First-principles data

formula	space group	system	functional	remark	result	measured
hafnium tin sulfide (HfSnS4)	Imma	Al_Sn defect, 1/4 substitution	revPBE	-	computed maximum gap around the Fermi energy 0.319 eV; computed energy of the lowest unoccupied state relative to the highest occupied state 0.000 eV	-
Sb2STe2	R3m	-	SevenNet-0+D3(BJ) (machine-learned potential)	without LO-TO splitting	highest Γ-point phonon frequency 206 cm-1	-
indium gallium aluminum antimonide (InGaAl2Sb4)	P-4m2	-	DFT (PBE)	-	stiffness matrix element C13 32.64 GPa; stiffness matrix element C33 69.21 GPa; stiffness matrix element C44 32.71 GPa	-
Cu2ZnSnS4	I-42m	neutral Zn-on-Sn antisite, 32-atom cell	HSEsol	-	computed energy of the lowest unoccupied state relative to the highest occupied state 0.000 eV; maximum spin magnetic moment on a single atom 0.127 μ_B	-
Ge3C2S2	P3	Cl_S defect (3-fold site), 1/8 substitution	DFT (PBEsol)	-	electronic density of states near the Fermi level (within about 0.4 eV) 0.240 states/eV per atom	-
vanadium niobium oxide (VNbO4)	Imm2	F_O defect (next to 1 Nb and 2 V), 25% F substitution	LAK	doubtful: the average over energy may be far from the value at the Fermi level itself, and can even change the other way	electronic density of states near the Fermi level (within about 0.4 eV) 0.094 states/eV per atom; spin polarization P close to the Fermi level 52.80 %	-
HfZr2AlC4	Pmmm	neutral Al-on-Hf antisite, 32-atom cell	r2SCAN meta-GGA	-	electronic density of states near the Fermi level (within about 0.4 eV) 0.408 states/eV per atom	-
ilmenite-type ZnSnO3	R-3	(0001) surface, 9.5 Å film	PBE+D3(BJ)	-	electron affinity χ 4.88 eV	-
Janus SnSSe	-	freestanding sheet, 1L	HSEsol	-	computed energy gap 1.59 eV	SnSSe (alloy, P-3m1): band gap 1.59 eV (nanostructure, diffuse reflectance)
Pb3S2Se(010) slab	Immm	6.0 Å thick layer	HSEsol	-	ionization energy 4.81 eV	-
magnesium zinc oxide (Mg3Zn2O5)	C2/m	-	rigid-ion Morse (force field)	-	bulk modulus K 176 GPa	-
ZnTiAs2S8	C2	sheet, 1 layer	DFT-LDA	-	ionization energy 6.10 eV	-